Simulation summary

crystal, space group, case, theory, cell volume per atom [A^3/atom], lab value
hexagonal BiPO4, P3121, -, DFT-PBE, 15.8, volume = 15.08 Å³/atom (diffraction)
Co(OH)3, P212121, -, r2SCAN+U+rVV10, 6.4, -
OsSi2, C2/m, -, DFT (r2SCAN), 14.1, -
NaNi2Te3, R-3m, -, DFT (r2SCAN), 25.4, -
Cs2HNbO3, Cm, -, DFT (r2SCAN), 18.8, -
Pt2SiSr, Cmcm, -, DFT-PBE, 20.9, -
MgZnF4, I41/a, -, r2SCAN+rVV10, 10.6, -
NbSbTe2, P-3m1, -, r2SCAN+rVV10, 28.8, -
AsHg2O6Ta, P312, -, DFT (r2SCAN), 17.1, -
KTi(SO4)2·H2O, P21/m, -, r2SCAN+U, 12.0, "volume = 11.88 Å³/atom (150 K, diffraction)"
Ga12PtZr4, Im-3m, -, DFT (r2SCAN), 17.0, -
Cl2O4, P21, -, r2SCAN+D4, 16.5, -
Ni2Se2Tl, I4/mmm, -, DFT-PBE, 20.6, volume = 20.28 Å³/atom (diffraction)
OsSi3Th2, Imm2, -, DFT (r2SCAN), 20.7, -
Br5CsK2Rb2, C2/m, -, DFT (r2SCAN), 45.6, -
Ca2HgO6Te, P21/c, -, DFT (r2SCAN), 13.2, -
Co9Ge8Lu2, P6/mmm, -, DFT (r2SCAN), 13.3, -
Cl8FeOs, Immm, -, r2SCAN+U+rVV10, 23.7, -
Ti2CH, Fd-3m, -, DFT (r2SCAN), 9.9, -
CaCoSi, P4/nmm, -, r2SCAN+rVV10, 18.8, -
N2TeU2, I4/mmm, -, DFT-PBE, 19.1, volume = 19.73 Å³/atom (diffraction)
Ag2Cl13Ga3, P1, -, r2SCAN+rVV10, 27.4, -
H6MnNa4, Im-3m, -, DFT (r2SCAN), 13.5, -
IrNbOs2, R-3m, spin-restricted, DFT (r2SCAN), 14.9, -
Ge2H3I3, P1, -, rev-vdW-DF2, 25.7, -
Hf3Zr2Ir13Pd2, P4/mmm, -, DFT (r2SCAN), 15.4, -
CoGeOs2, I4/mcm, -, DFT (r2SCAN), 13.6, -
B2LuNi2, C2/c, -, DFT (r2SCAN), 11.6, -
Cs4O12Pu3, C2/m, -, DFT (r2SCAN), 20.4, -
ISbTh, F-43m, -, r2SCAN+rVV10, 35.7, -
Cl6Na2Tc, R-3, -, r2SCAN+rVV10, 23.9, -
H4NiO4, Aea2, -, r2SCAN+U+rVV10, 6.5, -